Simulation summary

Compound	Space group	Method	Remark	Result	lab value
L12 FeNi3	Pm-3m	PBE	-	maximum local magnetic moment 2.91 Bohr magnetons; saturation magnetisation μ_0M_s 1.27 T; magnitude of the spin polarisation of the Fermi-level density of states 60 %; FM stabilisation energy against the most favourable competing order 59 meV per magnetic atom	ordered moment 2.99 μB (Cu3Au type, for Fe, ordered state), saturation magnetisation 1.265 T (300 K)
MnMg₂H₆	I4/mmm, tetragonal	r²SCAN	-	maximum local magnetic moment 0.78 Bohr magnetons; saturation magnetisation μ_0M_s 0.17 T; magnitude of the spin polarisation of the Fermi-level density of states 100 %	-
Cu₂LaO₄	I4₁/a, tetragonal	PBE	-	maximum local magnetic moment 0.37 Bohr magnetons; saturation magnetisation μ_0M_s 0.00 T; magnitude of the spin polarisation of the Fermi-level density of states 0.0 %; FM stabilisation energy against the most favourable competing order -1 meV per magnetic atom	-
Co₃Fe₃O₁₂B₂	P2₁/m, monoclinic	r²SCAN	-	maximum local magnetic moment 3.64 Bohr magnetons; saturation magnetisation μ_0M_s 0.00 T	-
Co₃Fe₅	Cmmm, orthorhombic	r²SCAN	-	maximum local magnetic moment 2.96 Bohr magnetons; saturation magnetisation μ_0M_s 2.44 T; magnitude of the spin polarisation of the Fermi-level density of states 3 %; FM stabilisation energy against the most favourable competing order 214 meV per magnetic atom	-
MnTlCl₄	R3̄, rhombohedral	r2SCAN+U+rVV10	-	maximum local magnetic moment 3.77 Bohr magnetons; saturation magnetisation μ_0M_s 0.30 T; FM stabilisation energy against the most favourable competing order 2 meV per magnetic atom	-
RbCu2F7	P2/c	r²SCAN	-	maximum local magnetic moment 1.12 Bohr magnetons; saturation magnetisation μ_0M_s 0.00 T; FM stabilisation energy against the most favourable competing order -177 meV per magnetic atom	-
dirubidium tetrachlorochromate	I4/mmm, tetragonal	r2SCAN+U	the magnetic order is undecided	maximum local magnetic moment 3.52 Bohr magnetons; saturation magnetisation μ_0M_s 0.23 T; magnitude of the spin polarisation of the Fermi-level density of states 100 %; FM stabilisation energy against the most favourable competing order 0.0 meV per magnetic atom	ordered moment 3.8 μB (K2NiF4 type, for Cr, 4.3 K, neutron scattering); Rb2CrCl4 (phase not stated): saturation magnetisation 0.227 T
CrCo₂O₆	P3̄1m, trigonal	r2SCAN+rVV10	the magnetic order is undecided	maximum local magnetic moment 1.55 Bohr magnetons; saturation magnetisation μ_0M_s 0.00 T; magnitude of the spin polarisation of the Fermi-level density of states 100 %; FM stabilisation energy against the most favourable competing order 3 meV per magnetic atom	-
molybdenum trichloride	Pm3̄m, cubic	r2SCAN+rVV10	-	maximum local magnetic moment 1.91 Bohr magnetons; saturation magnetisation μ_0M_s 0.00 T; FM stabilisation energy against the most favourable competing order -241 meV per magnetic atom	-
OsSc₃	Pm3̄n, cubic	r²SCAN	-	maximum local magnetic moment 0.39 Bohr magnetons; saturation magnetisation μ_0M_s 0.33 T; magnitude of the spin polarisation of the Fermi-level density of states 15 %; FM stabilisation energy against the most favourable competing order 28.3 meV per magnetic atom	-
RbMnFeSe3	C2221	r²SCAN	-	maximum local magnetic moment 3.79 Bohr magnetons; saturation magnetisation μ_0M_s 0.00 T; FM stabilisation energy against the most favourable competing order -488 meV per magnetic atom	-
Cr₃CsTeO₈	C2/m, monoclinic	r2SCAN+U	-	maximum local magnetic moment 2.41 Bohr magnetons; saturation magnetisation μ_0M_s 0.00 T; FM stabilisation energy against the most favourable competing order -6 meV per magnetic atom	-
Co₂YB₆	Cmmm, orthorhombic	r²SCAN	-	maximum local magnetic moment 0.47 Bohr magnetons; saturation magnetisation μ_0M_s 0.14 T; magnitude of the spin polarisation of the Fermi-level density of states 19 %; FM stabilisation energy against the most favourable competing order 1 meV per magnetic atom	-
BiPtEu	P6₃mc, hexagonal	r²SCAN	-	maximum local magnetic moment 6.72 Bohr magnetons; saturation magnetisation μ_0M_s 0.00 T; magnitude of the spin polarisation of the Fermi-level density of states 0.0 %; FM stabilisation energy against the most favourable competing order -15 meV per magnetic atom	-
Mn₅O₈	R3̄m, rhombohedral	r²SCAN	the magnetic order is undecided	maximum local magnetic moment 4.01 Bohr magnetons; saturation magnetisation μ_0M_s 0.56 T; magnitude of the spin polarisation of the Fermi-level density of states 100 %; FM stabilisation energy against the most favourable competing order -70.3 meV per magnetic atom	Mn5O8 (C2/m): ordered moment 3.8 μB (for Mn, 9 K, neutron powder diffraction)
K8LaCo	P-3m1	r²SCAN	-	maximum local magnetic moment 1.81 Bohr magnetons; saturation magnetisation μ_0M_s 0.03 T; magnitude of the spin polarisation of the Fermi-level density of states 10 %	-
NiFeGe	Cmcm, orthorhombic	r²SCAN	-	maximum local magnetic moment 2.79 Bohr magnetons; saturation magnetisation μ_0M_s 0.00 T; magnitude of the spin polarisation of the Fermi-level density of states 0.0 %; FM stabilisation energy against the most favourable competing order -50 meV per magnetic atom	-
CuFeO₅As	C2/c, monoclinic	r2SCAN+U	-	maximum local magnetic moment 4.00 Bohr magnetons; saturation magnetisation μ_0M_s 0.00 T; FM stabilisation energy against the most favourable competing order -52 meV per magnetic atom	-
FeNa₅S₄	P2₁/m, monoclinic	r2SCAN+rVV10	-	maximum local magnetic moment 3.67 Bohr magnetons; saturation magnetisation μ_0M_s 0.00 T; FM stabilisation energy against the most favourable competing order -26 meV per magnetic atom	-
CrCoMgO₄	Imma, orthorhombic	r2SCAN+U	-	maximum local magnetic moment 2.42 Bohr magnetons; saturation magnetisation μ_0M_s 0.00 T; FM stabilisation energy against the most favourable competing order -13.8 meV per magnetic atom	-
RuCoBr₆	C2, monoclinic	r2SCAN+U	the magnetic order is undecided	maximum local magnetic moment 2.64 Bohr magnetons; saturation magnetisation μ_0M_s 0.05 T	-
Ag₂Cs₂F₉	P422, tetragonal	r²SCAN	-	maximum local magnetic moment 0.40 Bohr magnetons; saturation magnetisation μ_0M_s 0.00 T; FM stabilisation energy against the most favourable competing order -2 meV per magnetic atom	-
ReCoP	Pnma	r²SCAN	-	maximum local magnetic moment 0.82 Bohr magnetons; saturation magnetisation μ_0M_s 0.32 T; magnitude of the spin polarisation of the Fermi-level density of states 9 %; FM stabilisation energy against the most favourable competing order 16 meV per magnetic atom	-
Fe₂Cu₂Sr₃O₅Se₂	I4/mmm, tetragonal	r²SCAN	-	maximum local magnetic moment 3.59 Bohr magnetons; saturation magnetisation μ_0M_s 0.00 T	ordered moment 3.6 μB (for Fe, 2 K, neutron powder diffraction)
NiMnO₄H₂	C2/m, monoclinic	r2SCAN+rVV10	-	maximum local magnetic moment 2.54 Bohr magnetons; saturation magnetisation μ_0M_s 0.00 T; FM stabilisation energy against the most favourable competing order -35 meV per magnetic atom	-
Zr₂PdAgF₁₁	C2/m, monoclinic	r²SCAN	-	maximum local magnetic moment 1.47 Bohr magnetons; saturation magnetisation μ_0M_s 0.00 T; FM stabilisation energy against the most favourable competing order -4 meV per magnetic atom	-
CeLa₂As₃	I4/mmm, tetragonal	r²SCAN	the magnetic order is undecided	maximum local magnetic moment 0.94 Bohr magnetons; saturation magnetisation μ_0M_s 0.06 T; magnitude of the spin polarisation of the Fermi-level density of states 81 %; FM stabilisation energy against the most favourable competing order -1 meV per magnetic atom	-
Au₂ScLu₂	P4/mbm, tetragonal	r²SCAN	-	maximum local magnetic moment 0.35 Bohr magnetons; saturation magnetisation μ_0M_s 0.11 T; magnitude of the spin polarisation of the Fermi-level density of states 16 %; FM stabilisation energy against the most favourable competing order 6 meV per magnetic atom	-
Al₃Fe₃Mn₄V	Cmcm, orthorhombic	r²SCAN	-	maximum local magnetic moment 3.70 Bohr magnetons; saturation magnetisation μ_0M_s 0.00 T; magnitude of the spin polarisation of the Fermi-level density of states 9 %	-
defect pyrochlore W₂CsO₆	-	r²SCAN	-	maximum local magnetic moment 0.23 Bohr magnetons; saturation magnetisation μ_0M_s 0.08 T; magnitude of the spin polarisation of the Fermi-level density of states 100 %	-
FeTlO₃	P6₃/mmc, hexagonal	r2SCAN+rVV10	-	maximum local magnetic moment 3.70 Bohr magnetons; saturation magnetisation μ_0M_s 0.00 T; FM stabilisation energy against the most favourable competing order -235 meV per magnetic atom	-